Calculated properties

| formula | space group | case | functional | remark | result | measured |
|---|---|---|---|---|---|---|
| Cd2CuO2Cl2 | I4/mmm | - | LDA | - | lowest optical phonon at the zone centre (negative if imaginary) -129.5 cm⁻¹ | - |
| W3AlC2 | P63/mmc | +1.5% (0001) biaxial strain | LDA | - | density of states within about 0.4 eV of the Fermi level 0.604 states/eV per atom; mean in-plane stress, positive in tension 6.575 GPa | - |
| Cs2Cu2TiSe4 | P42/mcm | -1% (001) biaxial strain | PBEsol | - | strain normal to the (001) plane 0.906 % | - |
| Cd2Mg3S3Se2 | R3m | - | PET-OMAD-S (machine-learned potential) | without LO-TO splitting | highest zone-center phonon 376 cm⁻¹ | - |
| cerium monoxide | Fm-3m | - | PBE | - | volume 15.6 Å³ per atom | - |
| BaPSe3 | P21/c | +1.6% [001] uniaxial strain, lateral dimensions fixed | HSE06@PBE | - | calculated band gap 3.08 eV | - |
| WMo2S6 | - | nanosheet, +2.4% in-plane biaxial strain | RPBE+SOC | - | ionization energy 5.65 eV | - |
| cristobalite-type boron phosphate | I-4 | +2.25% (001) biaxial strain | MACE-MPA-0+D3(BJ) (machine-learned potential) | - | volume 10.9 Å³ per atom | unstrained BPO4 (I-4): volume = 10.38 Å³/atom (diffraction) |
| WSnSi | Cmcm | - | LDA | - | calculated band gap 0.00 eV | - |
| TaNb3AsP3 | Cm | under biaxial strain of +3% in the (001) plane, other dimensions fixed | vdW-DF | doubtful | density of states within about 0.2 eV of the Fermi level 0.162 states/eV per atom | - |
| Ir4Ni4Ge3Si5 | Pm | - | PBE | - | calculated band gap 0.00 eV | - |
| K2SeBr6 | Fm-3m | +2% uniaxial strain along [110] | r2SCAN+D3(BJ) | doubtful | electron effective mass 0.29 electron masses | - |